First-principles data

r2SCANh run on rutile SnO2 in P42/mnm finished: formation energy per atom = -1.86 eV/atom; vs lab value: formation enthalpy -580.9 kJ/mol (298 K, Barin thermochemical tables)
vdW-DF-cx run on tetragonal TlInTe2 in I4/mcm finished: lattice parameter a = 8.410 Å, c = 7.172 Å; vs lab value: a = 8.494 Å
r2SCAN+rVV10 run on Heusler Ru2HfSn in Fm-3m finished: formation energy per atom = -0.71 eV/atom
DFT (PBE) run on MnAl2O4 spinel in Fd-3m finished: formation energy per atom = -2.54 eV/atom; vs lab value: formation enthalpy -2100 kJ/mol (298 K)